{"compound": "PdNb₂Sc", "space_group": "P4/mmm, no. 123", "method": "r2SCAN", "total magnetic moment per atom [Bohr magnetons per atom]": 0.0}
{"compound": "ordered Cs₀.₅Rb₀.₅Au", "space_group": "R-3m, no. 166", "method": "r2SCAN", "ΔEf [eV atom⁻¹]": -0.3}
{"compound": "B₄CN₄", "space_group": "R-3c, no. 167", "method": "r²SCAN+rVV10", "ΔEf [eV atom⁻¹]": -1.2}
{"compound": "VMoO5", "space_group": "Cc", "method": "r²SCAN+U", "K0 [GPa]": 38}
{"compound": "Sr3LaScN4", "space_group": "Cm", "method": "r2SCAN", "calculated smallest direct band-gap energy Eg,dir [eV]": 0.44}
{"compound": "Mn₂Mg₃N₄", "space_group": "Pmmn, no. 59", "method": "r2SCAN", "density [g/cm^3]": 4.22, "energy relative to competing phases [meV/atom]": 32, "cohesive energy (E_coh) [eV atom⁻¹]": 4.22, "N(EF) [per eV per atom]": 0.06}
{"compound": "NiF₂", "space_group": "Pbcn, no. 60", "method": "r²SCAN+U", "cell volume per atom [A^3/atom]": 11, "observed": "NiF2 (P42/mnm): volume = 11.11 Å³/atom (diffraction)"}
{"compound": "(CH₃F)₂(Cl₂)", "space_group": "C2/m, no. 12", "method": "rev-vdW-DF2", "cell volume per atom [A^3/atom]": 13}
{"compound": "Ga₅Ge₂", "space_group": "R3m, no. 160", "method": "r2SCAN", "ΔEf [eV atom⁻¹]": 0.0}
{"compound": "Fe6Co2Al", "space_group": "R-3", "method": "r2SCAN", "total magnetic moment per atom [Bohr magnetons per atom]": 2.1}
{"compound": "SnCa₄O₅", "space_group": "P4/n, no. 85", "method": "r2SCAN", "density [g/cm^3]": 4.16, "energy relative to competing phases [meV/atom]": 125, "cohesive energy (E_coh) [eV atom⁻¹]": 5.34}
{"compound": "infinite-layer CuCaO₂", "system": "transition: Néel", "method": "r²SCAN+U linear response, Monte Carlo", "Néel temperature from linear-response theory [K]": 308}